DFT results

We ran HSE03 on BiSbSnTe4 (R3m) and found that its calculated smallest direct gap is 0.406 eV.
We ran MS2 on KLaIrO4 (potassium lanthanum iridium oxide) (I4mm) (remark: doubtful) and found that its density of states within about 0.4 eV of the Fermi level is 0.443 states/eV per atom.
When Vac_Ge (q = 0) in a sheet of GeSe (germanium selenide) (simulation box of 36 atoms) is calculated with DFT-PBEsol, the work function is 4.93 eV.
When K2TeO3 (potassium tellurite) (P-3) is calculated with DFT-PBEsol, the volume is 19.9 Å³ per atom. In the lab, K2TeO3 (P-3) shows a volume of 20.11 Å³/atom (diffraction).
We ran DFT-PBEsol on ordered Sn0.5Si0.5O2 (Cmmm) and found that its volume is 9.9 Å³ per atom.
We ran PBE+D3(BJ) on Hg3Zn3Se3Te2S (P31m) and found that its bulk modulus is 56 GPa.
We ran vdW-DF2 on S_Br in BrClV (Cm) (sublattice concentration 1/12) and found that its net spin moment of the cell is 0.997 μB and its largest spin moment on one atom is 2.751 μB.
When Pt substituting for Ni (site 4 of 7) in Fe3Co2Ni7 (Pmm2) (14.3% Pt) is calculated with r2SCAN+rVV10, the density of states within about 0.4 eV of the Fermi level is 0.584 states/eV per atom, the spin polarisation near the Fermi level is -50.53 %, the net spin moment of the cell is 16.94 μB and the largest spin moment on one atom is 3.178 μB.
We ran DFT-PBE on the (10-10) surface of MgZnO2 (R-3m) (3.5 Å film) and found that its ionization potential is 5.49 eV.
When Ni5Cu (Cm) is calculated with DFT-PBEsol, the net magnetic moment is 0.48 μB per atom.
When ordered VTa0.5Nb0.5O4 (Pm) is calculated with AM05+U (remark: doubtful: it includes the strain energy of another functional's geometry), the energy of mixing from VNbO4 and VTaO4 in the Pmn21 structure is -4.910 meV/atom.
We ran DFT-PBEsol on the (0001) surface of Mg2Pt3O8 (R-3m) (4.8 Å film) and found that its electron affinity is 2.78 eV.
When the (010) surface of VNbS4 (Cmmm) (4.1 Å film) is calculated with DFT-PBE, the density of states within about 0.2 eV of the Fermi level is 1.275 states/eV per atom.
When Al4SnO8 (aluminum tin oxide) (C2/m) is calculated with DFT-PBEsol, the lattice constant a is 11.67 Å, the lattice constant b is 3.008 Å and the lattice constant c is 9.379 Å.
When Vac_Sn (q = 0) in a sheet of BaSnF4 (barium tetrafluorostannate) (simulation box of 24 atoms) is calculated with DFT-PBEsol, the calculated widest gap near the Fermi level is 2.366 eV and the calculated gap between filled and empty levels is 1.431 eV.
We ran DFT-PBEsol on SrSnP (P4/nmm) and found that its formation energy is -0.77 eV per atom.
We ran PBE+D3(BJ) on a 2D slab of ordered Sb2S1.5Se1.5 (Pmc2_1) (number of layers: 2) and found that its mean distance to the nearest neighbour is 2.610 Å, its height between the outermost atoms is 10.77 Å and its mean spacing of the layers is 5.709 Å.
We ran WC on a (100)-oriented ordered ZnSe0.5Te0.25S0.25 surface (I-42m) (d_slab = 11.4 Å) and found that its ionization potential is 4.68 eV.
When a neutral C interstitial in Zr3CN (R-3) (30-atom cell, from the pure elements) is calculated with DFT-PBEsol, the formation energy is -1.50 eV.
When a (11-20) slab of MgInAlO4 (magnesium indium aluminum oxide) (R3m) (d_slab = 6.6 Å) is calculated with DFT-PBEsol, the surface energy is 1.28 J/m².
We ran DFT-PBEsol on W_Nb (next to 6 Sb) in ordered Ta0.25Nb0.75As0.5Sb0.5 (Pmm2) (16.7% W-doped) and found that its calculated gap between filled and empty levels is 0.000 eV.
We ran DFT-PBEsol on CdSnO3 (cadmium metastannate) (R32) and found that its formation energy is -1.48 eV per atom.
We ran DFT-PBEsol on FePtNi (P3m1) and found that its lattice constant a is 2.635 Å, its lattice constant c is 6.267 Å, its density is 13.64 g/cm³, its mean distance to the nearest neighbour is 2.509 Å and its shortest distance between two atoms is 2.446 Å.
We ran DFT-PBE on a neutral Zn vacancy (site 1 of 2) in Sc3Zn2InO8 (Cm) (28-atom cell) and found that its net spin moment of the cell is 2 μB and its largest spin moment on one atom is 0.572 μB.
We ran DFT (LDA) on a 2D slab of CdI2-type magnesium iodide (number of layers: 4) and found that its electron affinity is 3.02 eV.
We ran DFT-PBE on ordered LiTa0.5Nb0.5O3 (C2) and found that its calculated band gap is 3.81 eV.
When a neutral N vacancy (site 2 of 6) in In3GaAl2N6 (P3m1) (36-atom cell, from the pure elements) is calculated with DFT-PBEsol, the formation energy is 3.67 eV.
When a (11-20) slab of ScAlO3 (scandium aluminate) (R3c) (d_slab = 7.6 Å) is calculated with DFT-PBEsol, the ionization potential is 6.60 eV.
We ran revPBE on a (110)-oriented cubic gallium phosphide surface (d_slab = 9.6 Å) and found that its ionization potential is 5.17 eV. When the (110) surface of GaP (F-43m) is measured, the ionisation energy is 5.98 eV (single crystal, (110) face, 1x1 surface).
When ordered ZnTe0.25S0.5Se0.25 (Pm) is calculated with Stillinger-Weber (force field), the transverse speed of sound in a polycrystal is 2.719 km/s and the elastic Debye temperature is 319.1 K.
We ran r2SCAN+SOC on Vac_Ti (q = 0) (site 2 of 2) in ordered Hf0.25Ti0.75Si2 (C222) (pure-element reservoirs, 36-atom supercell) (remark: doubtful: it includes the strain energy of another functional's geometry) and found that its formation energy is 4.13 eV.
When the Mn-Fe-Co compound MnFe2Co (P4mm) is calculated with SevenNet-l3i5 (machine-learned potential) (remark: doubtful: it relaxed to a cell whose proportions differ from the given one's by over 8%), the volume is 11.3 Å³ per atom.